First-principles data

According to r2SCAN+rVV10, Be2PF (space group R-3m) has a B0 of 94 GPa.
At the r²SCAN level, α-aluminum sulfide shows a V/N of 21.9 Å3/atom.
At the r2SCAN+rVV10 level, CaPbSnSe3 (space group P3m1) shows a crystal density of 6.07 g/cm3, a formation energy ΔEcp relative to the most competing phases of 46 meV/atom and an E_coh of 3.93 eV atom⁻¹.
According to HSE06, of the electrons alone, at long wavelengths, LiLuO2 (space group R-3m) has a Δn of 0.178 and an optical index n of 1.872.
At the r2SCAN+rVV10 level, the (310) face of simple cubic barium bismuthate (remark: perhaps lowered by a distortion) shows a γ_surf of 0.72 J/m2.
At the r2SCAN+D3 level, the (121) face of Sr2TiTaO6 (space group I4/m) shows a γ_surf of 1.75 J/m2.
At the r²SCAN level, CdIn2SiN4 (space group Pmn2_1) shows a formation energy of -0.41 eV atom⁻¹.
According to r²SCAN, the (01-15) face of SrIn2SnO6 (space group R3) (remark: may be polar) has a γ_surf of 1.40 J/m2.
According to PBEsol, the (100) face of U2Mo2C3 (space group C2/m) has a γ_surf of 2.40 J/m2.
At the r2SCAN+rVV10 level, 4H-silicon carbide shows a V/N of 10.3 Å3/atom. When SiC (R3m) is measured, the volume is 10.36 Å³/atom (diffraction).
At the MPB, on r2SCAN+rVV10 with the gap of HSE06 level, hafnium trisulfide (space group P2_1/m) shows a minimum pitch between two waveguides at 1310 nm of 1155 nm.
According to r²SCAN, the (001) face of ScTa2C3 (space group Immm) has a γ_surf of 1.57 J/m2.
According to r²SCAN, ZnAlSiN3 (space group P2_1) (temperature: 300) has an average LTC at 300 K excluding isotope scattering, from r2SCAN Boltzmann transport calculations of 55.04 W/(m·K), a four-phonon contribution to the total scattering rate of heat-carrying phonons at 300 K (BTE, r2SCAN) of 2.9 % and a thermal-conductivity-weighted median phonon mean free path at 300 K from r2SCAN BTE calculations of 734.0 nm.
According to r²SCAN, Ba3Y4O9 (space group R-3c) has a net spin moment of 0.00 μB per atom.
According to r2SCAN+D4, AlHfTe (space group P4/nmm) has a B0 of 93 GPa.
According to r²SCAN, VW4 (space group R-3m) has a rigidity modulus of 135 GPa and a Young's modulus of elasticity of 351 GPa.
At the r²SCAN level, VCr2Si6 (space group I4/mmm) shows a room-temperature resistivity of 32.8 micro-ohm cm.
At the r2SCAN+U level, molybdenum trifluoride (space group P6_322) shows a theoretical band gap of 4.54 eV.
At the r2SCAN+rVV10 level, the (011) face of Ba2HfTe4 (space group Pbam) shows a γ_surf of 0.43 J/m2.
According to r2SCAN+U, BiNiO4 (space group I4_1md) has a MFP above which phonons contribute half of κL at 300 K from the Boltzmann transport equation with r²SCAN+U of 36.1 nm, a r2SCAN+U BTE 4ph share of heat-carrying phonon scattering at T = 300 K of 6.0 % and a r2SCAN+U lattice thermal conductivity at 300 K for a grain size of 50 nm, normalized to the bulk value of 56 %.
According to r²SCAN, Mn2GaAlSi2 (space group P4mm) has a B0 of 186 GPa.
At the r²SCAN level, BaCdOS (space group Cmcm) shows a net spin moment of 0.00 μB per atom.
At the r²SCAN level, SrThP2 (space group I4_1/amd) shows an electronic dielectric constant of 11.33.
At the r2SCAN, intrinsic part, bands filled at 300 K level, ZrAu3 (space group Pmmn) shows a σSH (r2SCAN) of 370 ħ/e S/cm and a SHC for spin along the spin-current direction (r2SCAN) of 114 ħ/e S/cm.
At the Boltzmann equation in r2SCAN+rVV10 level, InC3Te (space group R-3m) (temperature: 300) (remark: without scattering by electrons) shows a lattice thermal conductivity (κxx + κyy + κzz)/3 at 300 K (r2SCAN, BTE) of 113.46 W/(m·K), a r2SCAN BTE phonon thermal conductivity κph in the direction of poorest heat conduction at 300 K of 0.75 W/(m·K) and a lattice thermal conductivity anisotropy κ_max/κ_min at 300 K (dispersion-corrected r2SCAN) of 227.8.
According to r²SCAN, Mg5PdSi (space group P4/mmm) has a net spin moment of 0.00 μB per atom.
At the HSE06 level, CuZnAuSiTe4 (space group I-4) shows a theoretical band gap of 1.15 eV.
According to r²SCAN, the (111) face of LaSnF (space group P4/nmm) has a γ_surf of 0.50 J/m2.
At the r2SCAN+rVV10 level, TaNi2TeSe (space group Pnma) shows a rigidity modulus of 27 GPa and a Young's modulus of elasticity of 70 GPa.
At the r2SCAN, from the Fermi surface level, PtAu3H (space group R3m) shows a mean plasma energy ħω_p of 7.64 eV.
At the DD-RSH-CAM with spin-orbit coupling level, potassium iodate (space group R3c) shows a theoretical band gap of 5.40 eV. Experimentally, KIO3 (P1) has an optical gap of 4.02 eV (single crystal, 298 K, optical absorption edge).
At the r²SCAN level, MgGaAsTe (space group Pca2_1) shows an electronic dielectric constant of 7.67.